First-principles data

InAlO3 (I4/mcm)
functional: HSEsol
theoretical smallest direct gap: 2.100 eV

Zr3TiS8 (Amm2), at 4.5 GPa
functional: r2SCAN
theoretical smallest direct gap: 0.873 eV

ZrSSe, atomically thin sheet
functional: WC
theoretical smallest direct gap: 1.192 eV

ZnCdSSe (R3m)
functional: PBEsol
theoretical smallest direct gap: 0.677 eV
experimental value: Cd0.5Zn0.5S0.5Se0.5 (wurtzite, P63mc): band gap 2.45 eV (film, 300 K, optical transmission)

GeSi5C6 (P31m)
functional: GW (G0W0@PBE)
theoretical smallest direct gap: 3.169 eV

MoSeTe, atomically thin sheet, biaxially strained in plane by +2.4%
functional: PBEsol
theoretical smallest direct gap: 1.098 eV

TlAlCdTe$_4$ (I$\bar{4}$), using the CdAlInTe$_4$ cell parameters
functional: LDA
theoretical smallest direct gap: 0.554 eV

AlGaSb$_2$ (Pm), ε = +1.6% along [010], all other strain components zero
functional: HSE06@PBE
theoretical smallest direct gap: 0.929 eV

CuLiBr$_2$ (P$\bar{4}$m2)
functional: PBE+D3
remark: doubtful: it relaxed to a cell whose proportions differ from the given one's by over 8%
theoretical smallest direct gap: 1.367 eV

SnO2 (P6222)
functional: r2SCAN
theoretical smallest direct gap: 2.645 eV
experimental value: SnO2 (P42/mnm): band gap 3.54 eV

MgNaAs (P4/nmm)
functional: PBE+D3(BJ)
theoretical smallest direct gap: 1.151 eV

SnHfSi$_2$O$_8$ (I$\bar{4}$m2), using the HfGeSi$_2$O$_8$ cell parameters
functional: mBJ
theoretical smallest direct gap: 4.925 eV

InBAsP (Pmn2$_1$), biaxially strained by -0.8% in the (001) plane
functional: PBEsol
remark: doubtful: the gap is so narrow that the bands may be crossed or inverted
theoretical smallest direct gap: 0.137 eV

epsilon-InSe (P-6m2)
functional: HSE03
theoretical smallest direct gap: 0.895 eV
experimental value: band gap 1.31 eV (4 K, near-band-edge photoluminescence peak)

β-Si3N4 (P63/m), +0.8% uniaxial strain along [0001]
functional: GFN1-xTB (tight binding)
theoretical smallest direct gap: 5.284 eV
experimental value: unstrained Si3N4 (Fd-3m): band gap 4.85 eV (powder, soft X-ray emission and absorption)

Al$_2$GaN$_3$ (P3m1), biaxially strained by +1% in the (0001) plane
functional: HSE06@PBE
theoretical smallest direct gap: 4.019 eV
experimental value: Al2GaN3 (alloy, P63mc): band gap 4.87 eV (film, optical transmittance and reflectance)